Calculated properties

According to r2SCAN+D3(BJ), In2Al2P3As (R3m) (+3% biaxial strain in the (0001) plane, other dimensions held) has a calculated electronic band gap of 1.13 eV.

At the r2SCAN level, orthorhombic BaCuO2 (Cmmm) shows a density of states within about 0.4 eV of the Fermi energy of 0.204 states/eV per atom.

At the PBEsol level, rhombohedral FeCr2SnO6 (R3) shows an E_f of -1.62 eV/atom.

At the PET-OMat-S (machine-learned potential) level, FeN4 (P-1) (-2% biaxial strain in the (001) plane) shows a strain energy per atom of 12.30 meV atom⁻¹ and an average of the two in-plane principal stresses (tension taken as positive) of -13.88 GPa.

At the rev-vdW-DF2 level, rhombohedral SiSb2S4 (R-3m) shows a bulk modulus B of 39 GPa.

At the PBEsol+DMFT level, monoclinic HfFe5 (P2/m) shows a calculated electronic band gap of 0.00 eV.

According to WC, rhombohedral ordered Mg0.5Hg0.5O (R-3m) has a harmonic average of the effective mass of holes over crystal directions of 1.305 mₑ, an elastic stiffness coefficient c11 of 139.6 GPa, an elastic stiffness coefficient c12 of 47.70 GPa, an elastic stiffness coefficient c13 of 57.03 GPa and an elastic stiffness coefficient c33 of 395.5 GPa.

At the HSE06 level, tetragonal LaRu2Al2 (I4/mmm) (remark: doubtful: the cell is unstable against strain in DFT) shows a bulk modulus B of 102 GPa.

According to PBEsol+U, rhombohedral SrVF6 (R-3m) (+2% biaxial strain in the (11-20) plane, other dimensions held) has a magnetic moment per atom of 0.12 μ_B/atom.

As measured, CdO (rocksalt, Fm-3m) has a highest zone-centre phonon of 262 cm⁻¹ (infrared measurements). According to r2SCAN, CdO (P63/mmc) (remark: without LO-TO splitting) has a top zone-centre optical mode of 386 cm^-1.

According to PBEsol, orthorhombic RbAsSe3 (Immm) has an E_f of -0.38 eV/atom.

According to r2SCAN, tetragonal YScNb2O8 (I-4) (remark: doubtful) has a harmonic average of the effective mass of holes over crystal directions of 1.996 mₑ.

According to LDA, ZrCu2Ga (Fm-3m) has a cell volume per atom of 14.1 Å³ per atom.

At the r2SCAN level, tetragonal ordered AlP0.8Sb0.2 (I-4) (-4.5% biaxial strain in the (001) plane) (remark: without LO-TO splitting) shows a top zone-centre optical mode of 460 cm^-1.

According to r2SCAN, orthorhombic Mo2PtRh (Cmmm) has a cell volume per atom of 14.8 Å³ per atom.

According to PBEsol+DMFT, tetragonal Mn4CP (I422) has a largest persistent d-electron local moment in the paramagnet of 1.874 Bohr magnetons, a largest equal-time local magnetic moment of any d shell of 2.658 Bohr magnetons and a quasiparticle mass enhancement factor m*/mb of 4.198.

At the r2SCAN+rVV10 level, orthorhombic CoTeI (Pmmn) (+1.6% uniaxial strain along [100]) shows a cell length a of 3.832 Å, a unit-cell parameter b of 5.044 Å, a unit-cell edge length c of 8.202 Å, a density of 6.567 g/cc, a mean nearest-neighbour distance of 2.562 Å and a shortest bond length from I to its first coordination sphere of 2.602 Å.

At the r2SCAN+rVV10 level, monoclinic Cd2HfO4 (C2/m) (+1.5% biaxial strain in the (001) plane) shows a strain energy per atom of 2.765 meV atom⁻¹ and an average of the two in-plane principal stresses (tension taken as positive) of 2.173 GPa.

Experimentally, Au4Al (P213) has a volume of 16.59 Å³/atom (diffraction). According to EAM (force field), tetragonal Au4Al (I4/m) (remark: doubtful: it relaxed to a cell whose proportions differ from the given one's by over 8%) has a cell volume per atom of 17.4 Å³ per atom.

According to HSE06, monoclinic NiAl3 (C2/m) (remark: doubtful: it relaxed to a cell whose proportions differ from the given one's by over 8%; without LO-TO splitting) has a top zone-centre optical mode of 419 cm^-1.

According to r2SCAN+SOC, orthorhombic NbMoGe2Si2 (Amm2) has a cell volume per atom of 14.8 Å³ per atom.

In experiments on SiC (F-43m), the thermal conductivity is 4.9 W/(cm K), or 490 W/(m K) (β). According to r2SCAN, 3C-SiC (F-43m) has an average κL at 300 K of 479.4 W/m-K and an isotopically pure lattice thermal conductivity κ_pure at 300 K, averaged over x, y and z of 560.6 W/m-K.

According to M11-L, cubic Rb2CaMgF6 (Fm-3m) (at 1.5 GPa) has a calculated Eg (direct) of 7.829 eV.

In experiments on unstrained MgSe (zincblende, F-43m), the band gap is 4.0 eV. At the PBEsol level, zinc-blende MgSe (F-43m) (+2% biaxial strain in the (110) plane) shows a calculated electronic band gap of 2.27 eV.